r2SCAN+U gives CuScTi₁₁O₂₄ (P2₁/m, monoclinic) a V/N of 11.5 A^3/atom.
r2SCAN+rVV10 predicts that NaBaBe₃As₃ (P4/nmm, tetragonal) has a V/N of 18.6 A^3/atom.
PBEsol gives Y₄GaZrS₄ (I4/m, tetragonal) a V/N of 20.4 A^3/atom.
r2SCAN+rVV10 gives Cd₂₉In₂Se₂₄S₈ (P4̄2m, tetragonal) a V/N of 27.6 A^3/atom.
r²SCAN gives Ti10C9N (P4/m) a V/N of 10.1 A^3/atom.
r²SCAN gives Sc₆Ti₂₁C₂₆ (Fm3̄m, cubic) a V/N of 10.8 A^3/atom.
r²SCAN gives RbZr₄TaO₂N₄ (P6̄m2, hexagonal) a V/N of 12.7 A^3/atom.
r2SCAN+rVV10 gives CaPb₂O₂Br₂ (C2/m, monoclinic) a V/N of 23.8 A^3/atom.
r²SCAN predicts that Ni₂Pt₉CuZn₃Al (Pmmm, orthorhombic) has a V/N of 14.0 A^3/atom.
r²SCAN gives LiMn₃₁Si₈B₁₂ (Pm, monoclinic) a V/N of 10.9 A^3/atom.
r²SCAN predicts that BaHfTi₅O₃N₅ (I4/mmm, tetragonal) has a V/N of 11.5 A^3/atom.
r2SCAN+rVV10 predicts that RuC₂O₂I₂ (P1̄, triclinic) has a V/N of 22.9 A^3/atom.
r2SCAN+rVV10 predicts that CsZr₆B₃Te₆ (P3̄1m, trigonal) has a V/N of 27.7 A^3/atom.
HSE06 gives CuSi₂BN₄ (Pmn2₁, orthorhombic) a V/N of 8.5 A^3/atom.
r2SCAN+rVV10 predicts that YSnF7 (P21) has a V/N of 14.5 A^3/atom. Experiment gives YSnF7 (P21) a volume of 14.43 Å³/atom (293 K, diffraction).
r2SCAN+rVV10 predicts that RbPt3In5Ga (Pmmn) has a V/N of 24.3 A^3/atom.
r2SCAN+rVV10 predicts that Bi₂Te₃ (Fd3̄m, cubic) has a V/N of 45.6 A^3/atom. As measured, Bi2Te3 (R-3m) has a volume of 33.95 Å³/atom (diffraction).
HSE06 predicts that Mg₂HfO₄ (I4/mmm, tetragonal) has a V/N of 11.3 A^3/atom.
r²SCAN predicts that BiW₂S₄Cl₂F (P1, triclinic) has a V/N of 23.2 A^3/atom.
HSE06 gives B₂₅C₆N₂₅ (P6̄m2, hexagonal) a V/N of 10.8 A^3/atom.
r²SCAN predicts that Ni3Si2 (Pnma) has a V/N of 11.5 A^3/atom.
PBEsol gives fcc Ir (Fm3̄m, cubic) a V/N of 14.1 A^3/atom. Measurements on it find a volume of 14.15 Å³/atom (diffraction).
r²SCAN gives ScPd (Pm3̄m, cubic) a V/N of 17.9 A^3/atom. As measured, it has a volume of 17.69 Å³/atom (diffraction).
r²SCAN gives Ba7Ta8O24 (Pm-3m) a V/N of 13.8 A^3/atom.
r2SCANh gives Zn₈Ge₆IrTaO₂₄ (P1̄, triclinic) a V/N of 9.5 A^3/atom.
r²SCAN predicts that Cs3YAs2 (Ibam) has a V/N of 43.8 A^3/atom.
r²SCAN gives Hf₃Zn₂N (Fd3̄m, cubic) a V/N of 17.5 A^3/atom.
r2SCAN+D4 gives La₆(NH₂)₂As₅ (C2/m, monoclinic) a V/N of 21.7 A^3/atom.
r²SCAN predicts that Pd₄Au₃In (P4/mmm, tetragonal) has a V/N of 16.4 A^3/atom.
r2SCAN+rVV10 gives Bi₂NiO₄ (P2₁/c, monoclinic) a V/N of 14.9 A^3/atom.
r²SCAN predicts that Cu₂Ga₂Al₄TeS₉ (P1, triclinic) has a V/N of 21.1 A^3/atom.
HSE06+D3 gives HgCdTeSe (R3m, rhombohedral) a V/N of 30.6 A^3/atom.